Crystal & Symmetry & Method & V/N [Å³/atom] & experiment \\
\hline
NH4GaBr4 & Pnma & r2SCAN meta-GGA & 23 & - \\
CdSc₃N & Pm3̄m & r²SCAN+rVV10 & 18 & - \\
NbTe₄ & P4/mcc & optB86b-vdW & 29 & volume 27.67 Å³/atom (diffraction) \\
SnSr₃N & Pm3̄m & r2SCAN meta-GGA & 29 & - \\
Zr₂O & P3̄m1 & r2SCAN meta-GGA & 16 & - \\
BaMgNH & R3m & r2SCAN meta-GGA & 17 & - \\
ScAuSe₂ & R3̄m & r²SCAN+rVV10 & 26 & - \\
BaSrTiSnO6 & F-43m & r²SCAN+rVV10 & 13 & - \\
Ba2HfNbN4 & P4mm & r2SCAN meta-GGA & 17 & - \\
SbCl₃ & P6₃/m & r2SCAN meta-GGA & 30 & - \\
SnY & Cmcm & r2SCAN meta-GGA & 28 & - \\
Hg3TeO6 & Ia-3 & r2SCAN meta-GGA & 16 & volume 14.97 Å³/atom (diffraction) \\
InPb₃PSe₃ & R3m & rev-vdW-DF2 & 29 & - \\
AgMg₂Sr₂P₃ & P6₃/mmc & r2SCAN meta-GGA & 23 & - \\
B2 RuV & - & r²SCAN+rVV10 & 13 & volume 13.50 Å³/atom (diffraction) \\
Sr₃Ge₂N₂ & P2₁/m & DFT (PBEsol) & 22 & volume 22.34 Å³/atom (diffraction) \\
NaB₂AsO₆ & Fdd2 & r2SCAN meta-GGA & 11 & - \\
WDyB₄ & Pbam & r2SCAN meta-GGA & 11 & - \\
SnGeSe2 & Cm & rev-vdW-DF2 & 25 & - \\
Pd₂Ba₃ & R3m & r2SCAN meta-GGA & 41 & - \\
Rb2HfGe3O9 & P63/m & r2SCAN meta-GGA & 16 & - \\
two-layer pseudowollastonite (CaSiO₃) & - & HSE06 hybrid DFT & 13 & volume 13.27 Å³/atom (diffraction) \\
Hf₃CN₂ & Immm & DFT (PBEsol) & 12 & - \\
CdK₃AsTe & Pmc2₁ & r2SCAN meta-GGA & 34 & - \\